We ran the RPA on formation and cohesion (on r2SCAN's orbitals) on Cu7Ge (space group Fm-3m) and found that its formation energy in the random phase approximation is -0.01 eV/atom and its RPA cohesive energy is 3.34 eV/atom.
When monoclinic Ru$_{3}$Sr$_{2}$O$_{8}$ (space group C2/m) is calculated with r²SCAN, the enthalpy of formation is -1.8 eV/atom.
When the hexagonal Ti$_{3}$SiC$_{2}$(10$\bar{1}$0) surface (space group P6$_{3}$/mmc) is calculated with r²SCAN, the r²SCAN adsorption energy of O is -1.901 eV.
When orthorhombic HgYCsSe$_{3}$ (space group Cmcm) is calculated with HSE06, the calculated band gap is 2.4 eV. When HgYCsSe3 (Cmcm) is measured, the band gap is 2.54 eV (orthorhombic, single crystal, (001) face, measured on (001) crystal face).
When tetragonal GaCo$_{5}$Ti$_{2}$B$_{2}$ (space group P4/mbm) is calculated with r²SCAN, the enthalpy of formation is -0.5 eV/atom.
When tetragonal HeW$_{54}$ (space group P$\bar{4}$m2) (non-spin-polarized) is calculated with r²SCAN, the enthalpy of formation is 0.1 eV/atom.
When γ-WSr$_{3}$O$_{6}$ is calculated with HSE06, the atomic volume is 14 Å3/atom.
We ran r²SCAN on Cd2Ga2O5 (space group Pbca) and found that its enthalpy of formation is -1.7 eV/atom.
When FeNbO4 (space group C2/m) is calculated with HSE06, the calculated band gap is 3.7 eV. Experimentally, FeNbO4 (alloy, Pbcn) has a band gap of 2.08 eV (photoelectrochemical spectral response).
When rhombohedral W$_{4}$Nb (space group R$\bar{3}$m) is calculated with r²SCAN, the elastic shear modulus is 132 GPa and the modulus of elasticity is 344 GPa.
When the orthorhombic Rh$_{4}$Mo$_{3}$(001) surface (space group Cmcm) is calculated with RPBE, the CO adsorption energy (RPBE) is -1.60 eV.
We ran r²SCAN on the orthorhombic LaGeBi(151) surface (space group Cmcm) and found that its work function is 4.0 eV.
When orthorhombic Cs$_{10}$SbAsS$_{8}$Cl$_{4}$ (space group Imm2) is calculated with HSEsol, the calculated fundamental gap including spin–orbit effects is 3.44 eV, the density is 3.38 g/cm^3 and the energy relative to competing phases is 48 meV atom⁻¹.
When orthorhombic LaTe$_{3}$ (space group Cmcm) is calculated with rev-vdW-DF2, the atomic volume is 32 Å3/atom.
When tetragonal Hg$_{3}$Ca$_{4}$Sb (space group I4/mmm) is calculated with r²SCAN, the density is 6.76 g/cm^3, the energy relative to competing phases is 24 meV atom⁻¹, the cohesion energy is 2.29 eV/atom and the electronic DOS g(E$_{F}$) is 0.34 per eV per atom.
When monoclinic Ga$_{3}$SiCN$_{3}$ (space group Pm) is calculated with HSE06, the calculated band gap is 3.9 eV.